compound, space group, case, theory, remark, result, experiment
InS, No. 58, -, WC, doubtful: it includes the strain energy of another functional's geometry, formation energy -0.52 eV/atom, formation enthalpy = -138.1 kJ/mol (298.15 K)
H2ZrTeO6, No. 148, -, r2SCAN, -, calculated Eg 3.35 eV, -
hexagonal Mg2Ni, -, biaxially strained by +1.2% in the (11-20) plane, PBE, -, average volume per atom 17.4 A^3/atom, unstrained Mg2Ni (P6222): volume = 17.25 Å³/atom (diffraction)
Sc3InB2N6, No. 5, -, r2SCAN, doubtful, harmonic average of the effective mass of holes over crystal directions 1.601 m₀, -